We ran r2SCAN on the (010) surface of ZrTi2S (Cmcm) and found that its work function is 3.9 eV.
We ran r2SCAN on ScSi3 (Cmcm) and found that its bulk modulus is 97 GPa.
When SnTe₃ (103) (P4/mmm) is calculated with r²SCAN+rVV10, the surface energy is 0.3 J/m2.
When Ag₃PbS₄ (I4̄2m) is calculated with r²SCAN+rVV10, the shear modulus is 10 GPa and the Young's modulus is 30 GPa.
We ran r2SCAN on BaSr3 (Pm-3m) and found that its density is 2.76 g/cm³, its energy above competing phases is 27 meV/atom, its cohesive energy is 1.85 eV/atom and its states at Fermi level is 0.92 per eV per atom.
We ran r²SCAN+rVV10 on a silicon interstitial defect (Siᵢ) in Cd₂Zn₂Te₃Se (C2) and found that its binding energy of one added Si atom is -3.15 eV, its volume that one added Si atom takes up is 30.5 Å³ and its change of the cell's net moment with one Si atom added is 0.00 μB.
We ran r2SCAN on Hf₂C (0001) (R3̄m) (slab: large) and found that its adsorption energy of H by r2SCAN is -1.563 eV.
When the (103) surface of MgInAlTe4 (I-4) is calculated with r2SCAN, the surface energy is 0.4 J/m2.
When PrGaO₃ (Pnma) is calculated with G₀W₀@r²SCAN (remark: 4f levels left out), the calculated band gap by G0W0 is 6.08 eV.
We ran r2SCAN on ScRh₃₆Sn₂₃ (R3) and found that its bulk modulus is 160 GPa.
When IrSn₂ (Fm3̄m) is calculated with r2SCAN, the volume is 22 Å³/atom. As measured, IrSn2 (Fm-3m) has a volume of 21.22 Å³/atom (diffraction).
We ran r2SCAN on Ta₂Co (211) (I4/mcm) (remark: on (211), nearest to Ta) and found that its energy of H2's fragments side by side in r2SCAN is -1.01 eV.
When HgNi₂Se₃ (P3̄m1) is calculated with r2SCAN, the shear modulus is 23 GPa and the Young's modulus is 61 GPa.
When a bromine interstitial defect (Brᵢ) in Co₆Al₁₉ (C2/m) is calculated with r2SCAN (remark: with one Al atom pushed out of its site), the volume that one added Br atom takes up is 13.9 Å³.
When Sr2BiRuO6 (C2/m) is calculated with r²SCAN+rVV10, the bulk modulus is 140 GPa.
When TaV2C2 (R-3m) is calculated with r2SCAN, the net moment is 0.0 μB/atom.
When La₈P₄S₃ (R3̄m) is calculated with r²SCAN+rVV10, the energy of formation is -2.0 eV/atom.
When LiGaS₂ (Pna2₁) is calculated with HSE06, the calculated band gap is 4.3 eV. Experiment gives it a band gap of 4.15 eV (orthorhombic Pna21, single crystal, optical absorption).
When Mn₄N₃ (P4/mmm) is calculated with r2SCAN, the volume is 10 Å³/atom.
We ran r2SCAN on PbMg₇Zn₄O₁₂ (011̄1) (P3m1) and found that its surface energy is 0.5 J/m2.
When SrMg₆Zn₂ (P4/mmm) is calculated with r²SCAN+rVV10, the energy of formation is -0.1 eV/atom.
We ran r²SCAN+rVV10 on In₃GaBi₄ (P4̄3m) and found that its shear modulus is 8 GPa and its Young's modulus is 21 GPa.
When Ag₁₆Sn₇MoSe₁₆S₈ (Pm) is calculated with r²SCAN+rVV10, the volume is 26 Å³/atom.
When Y₁₁FeF₃₆ (P1) is calculated with r2SCAN, the bulk modulus is 123 GPa.